With GLLB-SC, we obtain for WMoS₂Se₂ (space group No. 6) (biaxially strained by -4.5% in the (001) plane, cell otherwise fixed) a theoretical band gap Eg of 1.2 eV. In experiments on WMoS2Se2 (alloy, P63/mmc), the optical gap is 1.74 eV (nanostructure, UV-Vis absorbance). With GGA-PBEsol, we obtain for Sc₂F₃Cl₃ (space group No. 187) (same cell size and shape as Lu₂F₃Cl₃) a CBM effective mass of 1.57 m0. With HSEsol, we obtain for ScTaO4 (space group P-4m2) a theoretical minimum direct energy gap of 4.294 eV. Calculations on intermetallic MnPt₂Ni₉ (space group No. 65) with PET-OMat-S (machine-learned potential) yield a G_VRH of 84.82 GPa and a VRH Young's modulus of 221.3 GPa. Calculations on intermetallic La₃Ga (space group No. 221) with GGA-PBE yield a lowest optical phonon frequency at Γ (imaginary shown as negative) of 19.44 cm⁻¹. Calculations on the lithium niobium oxide LiNbO₂ (space group No. 194) (at 3 gigapascals) with r²SCAN yield a cell volume per atom of 9 Å³ per atom. When LiNbO2 (P63/mmc) at ambient pressure is measured, the volume is 9.66 Å³/atom (diffraction). Calculations on intermetallic PdAuSn₈ (space group No. 21) with MACE-MPA-0 (machine-learned potential) yield a cell volume per atom of 25 Å³ per atom. With PET-OMat-S (machine-learned potential), we obtain for beta-MoSi₂ (space group No. 180) (+1% biaxial strain parallel to (0001)) a cell volume per atom of 14 Å³ per atom. In experiments on unstrained MoSi2 (I4/mmm), the volume is 13.42 Å³/atom (diffraction). Calculations on the zirconium selenide ZrSe₂ (space group No. 14) with LAK (remark: doubtful: it includes the strain energy of another functional's geometry) yield an enthalpy of formation of -1.3 eV/atom. Calculations on intermetallic Ta₃WMo₂ (space group No. 38) (-2.25% [010] uniaxial strain) with EAM (force field) yield a strain energy per atom of 6.973 meV atom⁻¹ and a uniaxial stress (tension positive) of -5.851 GPa. With GGA-PBE, we obtain for intermetallic FePt (space group No. 221) (remark: not the ground state) a ρ of 14.60 g/cc, a mean nearest-neighbor separation of 2.646 Å, a lattice constant a of 3.056 Å and a mean bond length between the Pt site and its 8 nearest neighbours of 2.646 Å. In the lab, FePt (tetraferroplatinum, P4/mmm) shows a density of 15.07 g/cm³. With Stillinger-Weber (force field), we obtain for ZnS (space group R3m) (at 12 GPa) a cell volume per atom of 18 Å³ per atom. Experimentally, ZnS (15-layer polytype, R3m) at ambient pressure has a volume of 19.85 Å³/atom (diffraction). Calculations on the copper zinc sulfide CuZnS₂ (space group No. 12) with GGA-PBEsol yield an electronic DOS in a window of about ±0.2 eV centered on the Fermi energy of 0.323 states/eV per atom and a mean Fermi speed of 5.849 10⁵ m/s. Calculations on Zn₅HgSTe₅ (space group No. 8) with PET-OMat-S (machine-learned potential) yield a cell volume per atom of 29 Å³ per atom. Calculations on intermetallic InPtZn (space group No. 74) with PET-OMat-S (machine-learned potential) yield a cell volume per atom of 18 Å³ per atom. With MACE-MPA-0 (machine-learned potential), we obtain for SnS (space group Fm-3m) (on the lattice of PbS) a polycrystalline longitudinal sound velocity of 3.824 km s⁻¹, a polycrystalline shear wave velocity of 2.154 km s⁻¹ and a Debye temperature derived from elastic moduli of 237.1 K. In the lab, unstrained SnS (Pnma) shows a longitudinal speed of sound of 3715 m/s (ultrasonic pulse echo), a transverse speed of sound of 1701 m/s (ultrasonic pulse echo) and a Debye temperature of 190 K (effective lattice temperature seen by Sn, high-temperature region, 119Sn Mössbauer recoil-free fraction). With GGA-PBEsol, we obtain for the indium vanadium selenide InVSe₄ (space group No. 14) (+1% [010] uniaxial strain) a lattice constant a of 6.252 Å, a length of lattice vector b of 6.409 Å, a lattice parameter c of 6.345 Å, a ρ of 6.295 g/cc, a mean nearest-neighbor separation of 2.510 Å and a distance from selenium to the closest atom in its first coordination shell of 2.441 Å. With GGA-PBEsol, we obtain for LiMnPO4 (space group I-4) an enthalpy of formation of -2.2 eV/atom. Calculations on NbTiRu2O8 (space group P2/m) with GGA-PBE yield an enthalpy of formation of -1.9 eV/atom. Calculations on intermetallic W₃Ag (space group No. 10) with LAK yield an electronic DOS in a window of about ±0.2 eV centered on the Fermi energy of 0.597 states/eV per atom and a mean Fermi speed of 3.866 10⁵ m/s. With GGA-PBEsol, we obtain for TaVSe5 (space group I4mm) a total magnetic moment per atom of 0.0 Bohr magnetons per atom. With GGA-PBE, we obtain for LuMn3NiB (space group P6/mmm) a lattice constant a of 5.044 Å and a lattice parameter c of 7.065 Å. With revTPSS, we obtain for B2 IrAl (remark: doubtful) an electronic DOS in a window of about ±0.2 eV centered on the Fermi energy of 0.222 states/eV per atom. With GGA-PBEsol, we obtain for Fe2Ni (space group Cmme) a total magnetic moment per atom of 1.8 Bohr magnetons per atom. With r²SCAN, we obtain for Hf₂SnGeO₈ (space group No. 3) a mean bond length between the Sn site and its 6 nearest neighbours of 2.065 Å. Calculations on MnHgSe2 (space group R3m) with r²SCAN (remark: not the ground state) yield a largest on-site spin moment of 4.352 Bohr magnetons. With SevenNet-0 (machine-learned potential), we obtain for the hafnium titanium nitride HfTiN₂ (space group No. 123) a G_VRH of 115.1 GPa, a VRH Young's modulus of 304.1 GPa, an elastic modulus C11 of 444.0 GPa, an elastic modulus C12 of 296.9 GPa, an elastic modulus C13 of 122.5 GPa and an elastic modulus C33 of 584.8 GPa. With GGA-PBE, we obtain for CuAl (space group P-6m2) a ρ of 5.477 g/cc, a mean nearest-neighbor separation of 2.598 Å, a lattice constant a of 2.787 Å, a lattice parameter c of 4.079 Å and a mean bond length between the Cu site and its 12 nearest neighbours of 2.693 Å. When CuAl (η, C2/m) is measured, the density is 5.31 g/cm³. Calculations on kesterite Cu₂ZnSiSe₄ with LDA yield an enthalpy of formation of -0.4 eV/atom. With SevenNet-0+D3(BJ) (machine-learned potential), we obtain for Hg4Se3Te (space group P3m1) a cell volume per atom of 31 Å³ per atom. Calculations on intermetallic YMnCo (space group No. 74) (-2% biaxial strain parallel to (001)) with GGA-PBEsol yield a lattice constant a of 4.964 Å, a length of lattice vector b of 5.094 Å, a lattice parameter c of 7.085 Å, a ρ of 7.517 g/cc, a mean nearest-neighbor separation of 2.641 Å and a distance from cobalt to the closest atom in its first coordination shell of 2.510 Å. Calculations on zinc blende GaAs with LAK yield a G_VRH of 47.20 GPa, a VRH Young's modulus of 114.7 GPa, an elastic modulus C11 of 111.5 GPa, an elastic modulus C12 of 44.97 GPa and an elastic modulus C44 of 59.70 GPa. In the lab, it shows a shear modulus of 46.6 GPa, a Young's modulus of 116 GPa, a C11 of 121.1 GPa, a C12 of 53.2 GPa (zincblende, single crystal, pure) and a C44 of 59.4 GPa (at room temperature, on a single crystal).